According to r²SCAN, CrCsF4 (P-62m, no. 189) has a net moment of 0.50 μB per atom.

At the LDA level, Bi3SbSeTe5 (Cm) (remark: doubtful: the gap is so narrow that the bands may be inverted) shows a mean electron mass of 0.10 electron masses.

According to GGA-PBEsol, F_O (site 6 of 6) in ordered Hf0.25Zr0.75O2 (Pmm2, no. 25) (1 of 16 replaced) (remark: doubtful: it includes the strain energy of another functional's geometry) has a substitution energy of 1.43 eV.

According to GGA-PBE, Ge_Si in TaSiAs (P4/nmm, no. 129) (+1% biaxial strain in the (001) plane, 1/8 doping) has a density of states within about 0.4 eV of the Fermi level of 0.246 states/eV per atom.

In the lab, Cd0.5Zn0.5Se (alloy, F-43m) shows a band gap of 2.1 eV (experimental value quoted from Adachi's 2009 compilation). According to HSE06@PBE, ordered Cd0.5Zn0.5Se (R3m, no. 160) has a theoretical smallest direct gap of 1.438 eV.

At the GGA-PBE level, La_Sr (10-fold site) in Sr4As2O (I4/mmm, no. 139) (1 of 20 replaced) shows a theoretical widest gap near the Fermi level of 1.039 eV and a theoretical gap between filled and empty levels of 0.000 eV.

According to GGA-PBE, Ru2IrCo (I4/mmm) has a theoretical band gap of 0.00 eV.

According to RPBE, the (11-20) TiMoC2 surface (P-6m2, no. 187) (5.4-Å-thick slab) (remark: doubtful: it includes the strain energy of another functional's geometry) has a surface energy of 2.03 J/m².

According to GGA-PBE, a neutral Cl vacancy in Rb2WCl6 (Fm-3m) (36-atom cell, from the pure elements) has a defect formation energy of 3.05 eV.

At the PET-OMat-S (machine-learned potential) level, V_Si^0 (next to 4 Si) in GeSi2 (I-4m2, no. 119) (30-site supercell, μ_Si at the Si-rich limit) shows a defect formation energy of 3.54 eV.

When Hf0.5Ti0.5O2 (orthorhombic, Pbcn) is measured, the optical gap is 3.42 eV (film, annealed, indirect allowed transition, XPS Hf:Ti 0.38:0.62, optical absorption). According to TPSS, ordered Hf0.5Ti0.5O2 (P2/c, no. 13) has a theoretical band gap of 2.91 eV.

According to LDA, the (11-20) ZnCoOS surface (P3m1, no. 156) (6.9-Å-thick slab) (remark: doubtful: it includes the strain energy of another functional's geometry) has a surface energy of 0.33 J/m².

At the PBE+D3(BJ) level, V_Ge^0 (site 1 of 3) in SnGe3Si2N8 (Pm, no. 6) (calculated in a cell of 28 atoms) shows a net spin moment of the cell of 4.001 μB and a largest spin moment on one atom of 0.680 μB.

According to PBE+D3(BJ), a 2D sheet of HfSTe (P3m1, no. 156) (3L) has a work function of 4.65 eV.

According to PET-MAD-S 1.6 (machine-learned potential), the (100) ordered Zr0.5Ti0.5O2 surface (I-4m2, no. 119) (7.8-Å-thick slab) has a surface energy of 0.78 J/m².

According to GGA-PBE, Sr_Mg^0 in Mg2SrSb2 (P-3m1, no. 164) (calculated in a cell of 30 atoms) has a mean outward shift of the defect site's first shell of neighbours of 0.198 Å and a largest shift of a host atom of 0.215 Å.

According to vdW-DF-cx, a neutral S vacancy in Ga2SeS (P-6m2) (32-atom cell) has a theoretical gap between filled and empty levels of 0.348 eV.

At the GGA-PBE level, the (11-20) CuPt-type GaAs0.5Sb0.5 surface (4.2-Å-thick slab) shows a surface energy of 0.36 J/m².

According to GGA-PBE, Al2GaP3 (P1, no. 1) has a lattice constant a of 3.888 Å, a lattice constant b of 6.389 Å and a lattice constant c of 10.28 Å.

According to LDA, the (100) surface of ramsdellite MnO2 (Pnma) (13.6 Å film) (remark: not the ground state) has a mean distance to the nearest neighbour of 1.830 Å, a distance between the film's outermost nuclei of 12.97 Å and a shortest distance between two atoms of 1.784 Å.

At the GGA-PBEsol level, TeSe (P4/mmm, no. 123) shows a bulk modulus of 50 GPa.

According to r²SCAN, a neutral Pb vacancy in PbGe3 (P-4m2) (32-atom cell) has a density of states within about 0.4 eV of the Fermi level of 0.277 states/eV per atom.

At the HSE level, Br_Te (next to 6 Bi) in a sheet of GeBi2Te4 (+3% in-plane biaxial strain, 6.25% Br doping) (remark: doubtful: the step to a band edge, which was taken from another method's bands, may not hold here) shows a work function of 4.24 eV.

According to HSE, the (11-20) surface of Al3P2As (P3m1) (7.8 Å film) has a theoretical band gap of 1.95 eV.